Calculated properties

HSEsol predicts that a (11-20) slab of hexagonal ZnMgNF (P-6m2) (slab thickness = 7.0 Å) has a calculated band gap of 2.50 eV.
MACE-MPA-0+D3(BJ) (machine-learned potential) predicts that a (010) slab of monoclinic ZnPbO2 (P21/m) (slab thickness = 9.2 Å) (remark: doubtful: the cells may differ in a second way, such as a distortion that only some of them made, so their differences needn't come from the stated change) has a surface energy of 0.65 J/m².
PBEsol predicts that tetragonal MgCaH4 (I41md) has a hole mass (harmonic mean over directions) of 1.210 m_e and a highest zone-centre vibration of the computed cell of 1408 cm⁻¹.
LDA predicts that a (010) slab of orthorhombic NbZr2CN2 (Imm2) (slab thickness = 6.8 Å) has a density of states within about 0.2 eV of the Fermi level of 0.305 states/eV per atom.
MACE-MPA-0 (machine-learned potential) predicts that orthorhombic CoMoTi (Ima2) has a volume of 14.1 Å³ per atom.
LDA gives rhombohedral Cu3AgO2 (R-3m) an electron effective mass of 0.95 electron masses.
PBE predicts that L12 Pd3Sc (Pm-3m) (remark: doubtful) has a density of states within about 0.4 eV of the Fermi level of 0.535 states/eV per atom.
AM05 gives a (001) slab of orthorhombic MoW2Si6 (C222) (slab thickness = 19.9 Å) a work function of 4.13 eV.
SCAN predicts that a (100) slab of tetragonal bismuth oxysulfide (Bi2O2S) (I4/mmm) (slab thickness = 3.8 Å) has an electron affinity of 3.38 eV.
PET-OMAD-S (machine-learned potential) predicts that orthorhombic W2Ti (Cmmm) has a formation energy of -0.04 eV per atom.
PET-OMat-S (machine-learned potential) gives a neutral Ti vacancy (site 2 of 3) in Ti3NbAl2C2 (P3m1) (32-atom cell, from the pure elements) a formation energy of 5.10 eV.
PW91 gives a (110) slab of tetragonal LiInO (P4/mmm) (slab thickness = 8.6 Å) a work function of 4.18 eV.
RPBE predicts that the (100) surface of WMoSi4 (C2/m) (3.9 Å film) has a calculated band gap of 0.00 eV.
SCAN predicts that the neutral Sn vacancy (VSn) (site 1 of 3) in trigonal GeSiCSn (P3m1) (36-site supercell) has a density of states within about 0.4 eV of the Fermi level of 0.231 states/eV per atom.
PBEsol gives the (100) surface of KLaTi2O6 (I-42m) (8.2 Å film) a mean distance to the nearest neighbour of 1.994 Å, a distance between the film's outermost nuclei of 7.517 Å and a shortest distance between two atoms of 1.765 Å.
PET-MAD-S 1.6 (machine-learned potential) gives As on the Sn site (AsSn) in zinc-blende SnSi (substitution level 1/16) a substitution energy of 0.21 eV.
rev-vdW-DF2 predicts that hexagonal CdMgCaS3 (P-62m) has an electron effective mass of 0.26 electron masses.
PBE gives tetragonal AgLiO (I4/mmm) a bulk modulus of 64 GPa.
PBE+D3(BJ) predicts that LaYGeI2 (R3m) has a volume of 34.0 Å³ per atom.
PET-OMat-S (machine-learned potential) gives tetragonal ZnIr2B2 (I4/mmm) a volume of 11.4 Å³ per atom. Experimentally, it has a volume of 11.08 Å³/atom (diffraction).
r2SCAN gives Fe on the Mo site (FeMo) in a sheet of molybdenum diselenide (MoSe2) (25% Fe doping) a net spin moment of the cell of 2 μB and a largest spin moment on one atom of 2.601 μB.
PBEsol gives tetragonal NiW2 (I4/mmm) a lattice constant a of 3.193 Å, a lattice constant c of 8.313 Å, a density of 16.70 g/cm³, a mean distance to the nearest neighbour of 2.640 Å and a shortest distance between two atoms of 2.640 Å.
PBEsol gives a (10-10) slab of rhombohedral FeNi (R-3m) (slab thickness = 5.0 Å) a mean distance to the nearest neighbour of 2.414 Å, a distance between the film's outermost nuclei of 4.147 Å and a shortest distance between two atoms of 2.391 Å.
WC predicts that a free-standing 2D crystal of germanium monoselenide (GeSe) has a calculated band gap of 0.85 eV.
MACE-MPA-0 (machine-learned potential) gives a neutral Te-on-Se antisite (TeSe) (site 1 of 2) in trigonal In4TeSe2S (P3m1) (32-site supercell, all Δμ = 0 relative to the elemental phases) (remark: doubtful: it includes the strain energy of another functional's geometry) a formation energy of 0.58 eV.
r2SCAN gives monoclinic Ti4N4SO (Cm) a volume of 16.7 Å³ per atom.
PBEsol predicts that orthorhombic zirconium germanate (ZrGeO4) (Cmmm) has a static dielectric constant of 24.2.
PBE+D3(BJ) predicts that a free-standing 2D crystal of monoclinic TiHf4S10 (C2/m) (layer count 2) has a cleavage energy of 0.44 J/m².
PBEsol predicts that monoclinic AlZnScO4 (Cm) has a volume of 11.3 Å³ per atom.
PBE predicts that a (110) slab of orthorhombic zirconium disilicide (ZrSi2) (Fddd) (slab thickness = 6.6 Å) has a density of states within about 0.2 eV of the Fermi level of 0.596 states/eV per atom.
LDA predicts that a (10-10) film of MgIn5 (about 10 Å thick ({11-20} on the underlying hexagonal axes)) has a density of states within about 0.2 eV of the Fermi level of 0.501 states/eV per atom.
PBE0@PBE predicts that a (110) slab of zinc-blende aluminium phosphide (F-43m) (slab thickness = 11.7 Å) has a calculated band gap of 2.63 eV. When bulk AlP (zinc blende, F-43m) is measured, the band gap is 2.43 eV (298 K).